{"compound": "ThIr3Si2", "space_group": "P6/mmm", "system": "(20-21) surface", "method": "r²SCAN+rVV10", "vacuum work function [eV]": 4.11}
{"compound": "AlCl3", "space_group": "#63", "method": "r2SCAN meta-GGA", "average volume per atom [Å3/atom]": 23.9, "measured": "AlCl3 (C2/m): volume 22.09 Å³/atom (diffraction)"}
{"compound": "Ru3Al2Ge", "space_group": "#164", "method": "r2SCAN meta-GGA", "computed band gap E_g [eV]": 0.00}
{"compound": "(130) LaPd3Pt2 surface", "space_group": "#65", "method": "r2SCAN meta-GGA", "vacuum work function [eV]": 4.32}
{"compound": "Mg3Pt", "space_group": "P63/mmc", "method": "r2SCAN meta-GGA", "density [g/cc]": 5.88, "energy above the lowest-energy combination of other phases [meV per atom]": 17, "atomization energy per atom [eV atom⁻¹]": 3.31, "total density of states (TDOS) at E_F [per eV per atom]": 0.48}
{"compound": "Mg2CdO3", "space_group": "P-3m1", "method": "r2SCAN meta-GGA", "elongation ratio of the Wulff shape": 1.02, "flatness of the crystal's equilibrium form": 1, "area fraction of the dominant facet family in the Wulff shape [%]": 100, "area-weighted mean surface energy from the Wulff construction [J/m^2]": 0.89, "formation energy of a 5 nm nanoparticle [eV atom⁻¹]": -2.277, "particle sphericity from the Wulff construction": 0.806}
{"compound": "NiGa2O4", "space_group": "#74", "method": "r²SCAN+U+rVV10", "density [g/cc]": 6.21, "energy above the lowest-energy combination of other phases [meV per atom]": 6}
{"compound": "Gd3Co4Ge4", "space_group": "#217", "method": "r2SCAN meta-GGA", "average volume per atom [Å3/atom]": 17.4}
{"compound": "Y8MnSc7O24", "space_group": "#2", "method": "r²SCAN0", "average volume per atom [Å3/atom]": 12.0}
{"compound": "Cu8In7GaSe8S8", "space_group": "#5", "method": "r²SCANh", "net magnetization [Bohr magnetons per atom]": 0.00}
{"compound": "Cu2Mn3O8", "space_group": "C2/m", "method": "r2SCAN meta-GGA", "largest atomic magnetic moment [Bohr magnetons]": 2.50, "saturation magnetic polarisation J_s [T]": 0.00, "magnetic energy difference ΔE = E_other − E_FM (lowest-energy other order) [meV per magnetic atom]": -2}
{"compound": "CdSnBi2", "space_group": "I-42d", "system": "(110) surface", "method": "r2SCAN meta-GGA", "vacuum work function [eV]": 4.29}